DFT results

According to r²SCAN, Eu3UO6 (space group R-3) has a V/N of 16.8 Å³/atom.
At the r2SCAN+U+rVV10 level, K2LiCrCl6 (space group P-3m1) shows a ⟨μ_spin(Cr)⟩ including induced moments of 3 μ_B.
At the r2SCAN+U+rVV10 level, Be2CoBr6 (space group C2/c) shows an average atomic basin volume of beryllium from Bader analysis of 2.1 Å³, an average atomic basin volume of cobalt from Bader analysis of 13.8 Å³ and an average atomic basin volume of bromine from Bader analysis of 36.3 Å³.
At the r²SCAN level, β-AgVO3 (space group C2/m) shows a V/N of 13.0 Å³/atom. In experiments on AgVO3 (C2/c), the volume is 14.08 Å³/atom (diffraction).
According to r²SCAN, PdPtAgAu (space group R3m) has a V/N of 16.1 Å³/atom.
At the r2SCAN+U level, Na3Cr(AsO4)(CO3) (space group P21/m) shows a largest local spin moment inside an integration sphere of 3.13 μ_B.
According to r2SCAN+rVV10, GeB2O5 (space group P1) has an effective hole mass along a direction 7 degrees from the crystallographic b axis of 2.0 m0, a hole mass along an axis tilted 22° from [1−11] of 8.0 m0 and a m_h* (21° from c*) of 26 m0.
At the r²SCAN level, Ru3Ga2Ge (space group Cmmm) shows a hyperbolic spectral bandwidth Δ(ħω) of 0.00 eV and an average interband dielectric loss factor ε″ over the 800–2500 nm band of 8.2.
At the HSE06 level, Tl3BS3 (space group P2_1/m) shows a calculated energy gap of 1.76 eV.
According to r²SCAN, NiCu5Ge2 (space group Pbam) has a nickel 3d density of states at the Fermi energy per eV per nickel atom of 0.62, a copper 3d density of states at the Fermi energy per eV per copper atom of 0.13, a germanium 4s density of states at the Fermi energy per eV per germanium atom of 0.091 and a germanium 4p density of states at the Fermi energy per eV per germanium atom of 0.50.
According to r²SCAN, Eu5Si3H (space group I422) has a europium 5d density of states at the Fermi energy per eV per europium atom of 0.30, a europium 4f density of states at the Fermi energy per eV per europium atom of 1.28, a silicon 3p density of states at the Fermi energy per eV per silicon atom of 0.47 and a hydrogen 1s density of states at the Fermi energy per eV per hydrogen atom of 0.008.
At the r²SCAN level, Ag2ZnF8 (space group P4/mcc) shows a G-modulus of 24.4 GPa, a Young's modulus of 61.5 GPa, a Poisson coefficient of 0.26, a crystal density of 4.89 g/cm³, a bulk modulus (K) of 39.0 GPa and a universal anisotropy factor A_U of 0.86.